formula, symmetry, system, theory, remark, result, measured
Rh1 Ru1 Si2 Sr1, "I4̄m2, tetragonal", -, DFT (PBEsol), -, average DOS within approximately ±0.2 eV of the Fermi level 0.445 states/eV per atom; Hill-averaged shear modulus G_H 73.47 GPa; VRH-averaged elastic modulus E 177.5 GPa; elastic constant C11 228.2 GPa; elastic constant C12 93.36 GPa; elastic constant C13 54.97 GPa, -
Ga1 Na1 O2, "I4̄2d, tetragonal", -, HSE06+BSE, -, RI at 589 nm (incl. excitons) 1.860, -
As4 Si3, "P6₃/m, hexagonal", -, PET-OMat-S (machine-learned potential), without LO-TO splitting, highest Γ-point phonon frequency 389 cm⁻¹, -
Bi1 O1 S2 Sb1, "Ima2, orthorhombic", constrained to the YBiOS₂ lattice, HSE06 hybrid DFT, -, calculated direct band gap 1.771 eV, -
CsCl-type CoTi, -, -, DFT (PBEsol), -, magnetic moment per atom 0.34 Bohr magnetons per atom, -
Fe2 Na1 Te4 Tl1, "C2, monoclinic", -, PET-OMat-S (machine-learned potential), doubtful: it relaxed to a cell whose proportions differ from the given one's by over 8%, cell volume per atom 30.7 Å³ per atom, -
delafossite CuGaO₂, "R3̄m, rhombohedral", (101̄0) plane strained biaxially by -0.5%, evGW0@PBEsol, -, calculated direct band gap 3.618 eV, "unstrained CuGaO2 (Pna21): band gap 1.47 eV (powder, diffuse reflectance absorption edge)"
Co1 Zn1 Zr1, "Cmcm, orthorhombic", "ε_[001] = +0.8%, uniaxial", r2SCAN meta-GGA, -, average DOS within approximately ±0.2 eV of the Fermi level 0.545 states/eV per atom; strain energy per atom 0.496 meV/atom; tension-positive uniaxial stress 1.265 GPa, -
B2 Sr1 Te4, "Cccm, orthorhombic", -, r2SCAN meta-GGA, without LO-TO splitting, highest Γ-point phonon frequency 643 cm⁻¹, -
Ca3 Mg1 Se4, "Pm3̄m, cubic", -, DFT (PBEsol), doubtful, average ε_∞ 6.335; zero-frequency electronic refractive index (directional average) 2.517, -
CdBe4S2Se3, Imm2, -, HSE06 hybrid DFT, -, calculated direct band gap 3.151 eV, -
InAl2PAs2, I-4m2, -2% uniaxial strain along [110], DFT (PBEsol), -, softest optical mode frequency at q = 0 (negative if unstable) 60.85 cm⁻¹; directionally averaged lattice thermal conductivity κ_L at 300 K 16.28 W/(m·K); lattice thermal conductivity perpendicular to the c axis at 300 K 19.05 W/(m·K); Tr(κ_L)/3 at 300 K with zero isotopic mass variance 16.30 W/(m·K), -
Al2 N1 P1, "Pmc2₁, orthorhombic", -, r2SCAN+D3(BJ), -, directionally averaged hole effective mass (harmonic mean) 0.445 mₑ, -
Ga5 In1 P5 Sb1, "P3m1, trigonal", (0001) plane strained biaxially by +2.4%, DFT (PBEsol), -, cell volume per atom 23.1 Å³ per atom, -
Cd2Mg2HgZnS6, Cm, -, DFT (PBEsol), -, heat of formation -0.85 eV per atom, -
Au5 Ta1, "C2/m, monoclinic", at 6 GPa, EAM (force field), doubtful: it relaxed to a cell whose proportions differ from the given one's by over 8%, softest optical mode frequency at q = 0 (negative if unstable) 30.17 cm⁻¹, -
β-Sn, I41/amd, +0.5% uniaxial strain along [100], r2SCAN+rVV10, -, cell volume per atom 27.2 Å³ per atom, unstrained Sn (I41/amd): volume 27.05 Å³/atom (diffraction)
TaNb2Mo2Rh, I4mm, -, HSE06 hybrid DFT, -, cell volume per atom 16.3 Å³ per atom, -
Ag5 W1, "R32, rhombohedral", -, EAM (force field), -, softest optical mode frequency at q = 0 (negative if unstable) 68.56 cm⁻¹, -
As1 Ca4 O1 Sb1, "I4mm, tetragonal", "+1.6% (100) biaxial strain, out-of-plane dimension fixed", DFT-LDA, -, strain energy per atom 4.977 meV/atom; average of the two in-plane principal stresses (tension taken as positive) 2.091 GPa, -
CsLaMo2O8, P-3m1, -, MACE-MPA-0 (machine-learned potential), without LO-TO splitting, highest Γ-point phonon frequency 910 cm⁻¹, -
Ag2 Sr1 Y1, "Fm3̄m, cubic", -, r2SCAN meta-GGA, -, average DOS within approximately ±0.2 eV of the Fermi level 0.733 states/eV per atom; mean carrier speed at the Fermi energy 5.577 10⁵ m/s; direction-averaged Drude plasma frequency 5.441 eV; direction-averaged ρλ 10.58 10⁻¹⁶ Ω m², -
In1 Pd2 Zn1, "P4/mmm, tetragonal", -, rMS-RPBEl, -, average DOS within approximately ±0.2 eV of the Fermi level 0.435 states/eV per atom; mean carrier speed at the Fermi energy 6.576 10⁵ m/s, -
Au1 F6 Na1, "R3̄, rhombohedral", -, DFT (PBEsol), -, cell volume per atom 13.8 Å³ per atom, -
Al5 As1 Ga1 P5, "Cm, monoclinic", "+2% (001) biaxial strain, out-of-plane dimension fixed", r2SCAN meta-GGA, -, ⟨d_NN⟩ 2.399 Å; shortest center-to-vertex distance in the As coordination polyhedron 2.455 Å; maximum first-shell As–neighbour separation r_max 2.470 Å, -
Mo1 N1, "P6₃/mmc, hexagonal", (101̄0) plane strained biaxially by -1.2%, HSE06 hybrid DFT, -, calculated electronic band gap 0.00 eV, "unstrained Mo1 N1 (phase not stated): band gap 0 eV (a metal, no gap)"
O4 Pb2 Sn1, "P1, triclinic", "+4.5% (001) biaxial strain, out-of-plane dimension fixed", r2SCAN+rVV10, -, calculated electronic band gap 2.10 eV, -
Br4 Nb1 O1 Tl1, "C2, monoclinic", at 1 GPa, RS-DDH, -, calculated direct band gap 2.294 eV, -
MgZrIrIn, F-43m, +1.5% biaxial strain in the (001) plane, r2SCANh, -, calculated electronic band gap 1.22 eV, -
Ga2AlNSb2, P3m1, -, LAK, -, cell volume per atom 24.4 Å³ per atom, -
N6 Nb1 Ta1 Zn4, "C2, monoclinic", -, HSE06 hybrid DFT, -, softest optical mode frequency at q = 0 (negative if unstable) 81.31 cm⁻¹, -
Cl2 Pd1 S2, "C2/m, monoclinic", -, HSE06+D3(BJ), -, calculated electronic band gap 0.16 eV, -